First-principles data

Task: estimate the G0W0 with spin-orbit coupling result for SbSiTe3 [R-3].
Answer: calculated band gap 0.79 eV
In the lab, it shows a band gap of 0.6 eV (powder, optical absorption edge).

Task: estimate the HSE06 hybrid DFT result for HBO2 [R3].
Answer: calculated band gap 8.48 eV

Q: What does HSE06 hybrid DFT give for HgPtS2 [C2/m]?
A: The calculated band gap is 2.40 eV.

Q: What does DD-r²SCANH with spin-orbit coupling give for Li5SbO5 [C2/m]?
A: The calculated band gap is 6.77 eV.

Task: estimate the DD-r²SCANH with spin-orbit coupling result for spinel lithium tetrachlorozincate.
Answer: calculated band gap 7.64 eV

Task: estimate the DD-RSH-CAM with spin-orbit coupling result for B2 thallium chloride.
Answer: calculated band gap 2.78 eV
As measured, TlCl (Pm-3m) has a band gap of 3.2 eV (single crystal, luminescence excitation spectra).

Task: estimate the HSE06 hybrid DFT result for CaSbO2I [I4mm].
Answer: calculated band gap 2.60 eV

Task: estimate the HSE06 hybrid DFT result for Bi2Te2S [R3m].
Answer: calculated band gap 1.25 eV
When Bi2Te2S (R-3m) is measured, the band gap is 0.22 eV (polycrystal, from the Seebeck coefficient against temperature).

Q: What does DD-r²SCANH with spin-orbit coupling give for Lu3InO6 [R-3]?
A: The calculated band gap is 6.06 eV.

Task: estimate the G0W0 with spin-orbit coupling result for BeAl2Se4 [Fd-3m].
Answer: calculated band gap 2.73 eV

Task: estimate the HSE06 hybrid DFT result for Ca3AsBr3 [Pm-3m].
Answer: calculated band gap 2.49 eV

Q: What does HSE06 hybrid DFT give for sodium alanate [P-6]?
A: The calculated band gap is 4.28 eV.